Calculated properties

compound  symmetry  system  method  remark  result  observed
triclinic C₁₃Sb₂H₂Br₆  P1̄, #2  (014)-oriented surface  r2SCAN+rVV10  -  surface energy γ 0.16 J m⁻²  -
triclinic aluminum phosphate (AlPO₄)  P1̄, #2  -  DFT-r2SCAN  -  formation energy -2.68 eV atom⁻¹  AlPO4 (hexagonal, P3121): formation enthalpy = -1734 kJ/mol (298.15 K)
cadmium chromium selenide spinel  -  -  r2SCAN+rVV10  -  atomic volume 22.2 Å^3/atom  volume = 22.12 Å³/atom (diffraction)
orthorhombic Sc₂GaN₃  Cmc2₁, #36  -  DFT-r2SCAN  -  formation energy -1.47 eV atom⁻¹  -
monoclinic AlMoO₃(PO₄)  P2₁, #4  -  r2SCAN+rVV10  -  theoretical min. direct gap 3.39 eV  -
TeO3  P41212  -  DFT-r2SCAN  -  electronic dielectric permittivity εel (r2SCAN meta-GGA) 4.09  -
monoclinic Au₂SnO₄  Pc, #7  -  r2SCAN+rVV10  -  density 10.00 g/cm^3; energy relative to competing phases 90 meV/atom; atomisation energy per atom 4.04 eV atom⁻¹  -
trigonal MnScN₂  P3̄m1, #164  -  DFT-r2SCAN  -  formation energy -1.07 eV atom⁻¹  -
monoclinic FeIn₂SiSe₆  C2/c, #15  -  r2SCAN+rVV10  -  formation energy -0.54 eV atom⁻¹  -
tetragonal SrCrCoPdP₃  P4mm, #99  -  DFT-r2SCAN  -  net spin moment 0.00 μB per atom  -
triclinic NbSiO₄  P1, #1  -  DFT-r2SCAN  -  maximum local moment m_max 0.06 μB; saturation magnetization 0.00 T; absolute value of the spin polarization at EF 74 %; energy change from FM to the most stable non-FM ordering 6 meV per magnetic atom  -
rhombohedral Sc₂MoN₄  R3m, #160  -  DFT-r2SCAN  -  net spin moment 0.00 μB per atom  -
tetragonal Sr₂CoN  I4/mcm, #140  -  DFT-PBEsol  -  atomic volume 23.7 Å^3/atom  -
tetragonal YThFe₄B₄  P4/mmm, #123  non-spin-polarized  DFT-r2SCAN  -  atomic volume 12.6 Å^3/atom  -
triclinic HgZn₂In₄Se₉  P1, #1  (11̄0)-oriented surface  r2SCAN+rVV10  -  surface energy γ 0.57 J m⁻²  -
monoclinic Cu₂CrVO₄  P2/m, #10  -  DFT-r2SCAN  -  atomic volume 11.0 Å^3/atom  -
tetragonal Ni₃Cu  I4/mmm, #139  -  DFT-r2SCAN  -  elastic shear modulus 88 GPa; Young modulus 232 GPa  -
tetragonal FeAl₃N₄  P4̄2m, #111  -  DFT-r2SCAN  -  maximum local moment m_max 3.34 μB; saturation magnetization 0.00 T  -
tetragonal NaCa₃Mn₈Si₈  P4/mmm, #123  -  DFT-r2SCAN  -  bulk modulus B 69 GPa  -
triclinic Na₂NiScO₄  P1̄, #2  -  DFT-r2SCAN  -  formation energy -2.21 eV atom⁻¹  -
monoclinic lithium cuprate (Li₂CuO₂)  C2/m, #12  -  r2SCAN+U  -  atomic volume 9.1 Å^3/atom  Li2CuO2 (Immm): volume = 9.80 Å³/atom (diffraction)
monoclinic Al₂SiO₅  C2/c, #15  -  DFT-r2SCAN  -  density 3.70 g/cm^3; atomisation energy per atom 6.43 eV atom⁻¹  Al2SiO5 (andalusite, Pnnm): density = 3145 kg/m³ (single crystal)
tetragonal ThCoC  P4₂/mmc, #131  -  DFT-r2SCAN  -  net spin moment 0.00 μB per atom  -
triclinic VSbO₄Se  P1, #1  -  r2SCAN+U+rVV10  -  theoretical VBM–CBM gap 1.18 eV  -
trigonal Cr₃O₈  P3̄, #147  -  r2SCAN+U  -  formation energy -1.63 eV atom⁻¹  -
AcNiSb  F-43m  -  DFT-HSE06  -  theoretical VBM–CBM gap 0.69 eV  -
monoclinic Re₃Se₄F  C2/m, #12  (110)-oriented surface  r2SCAN+rVV10  -  surface energy γ 0.34 J m⁻²  -
tetragonal TlZr₂O₂  I4/mmm, #139  (112)-oriented surface  DFT-r2SCAN  -  work function 3.62 eV  -
Tm2Cr2O7  I41/a  -  r2SCAN+U  4f moments left out  net spin moment 0.36 μB per atom  -
trigonal TiRuS₃  P3̄1c, #163  -  r2SCAN+rVV10  -  net spin moment 0.00 μB per atom  -
rhombohedral manganese(III) fluoride (MnF₃)  R3̄, #148  (101̄4)-oriented surface  r2SCAN+U  perhaps lowered by a distortion  surface energy γ 0.57 J m⁻²  -
InGa2AlO6  P21/c  -  DFT-r2SCAN  -  density 5.66 g/cm^3; energy relative to competing phases 17 meV/atom; atomisation energy per atom 5.19 eV atom⁻¹  -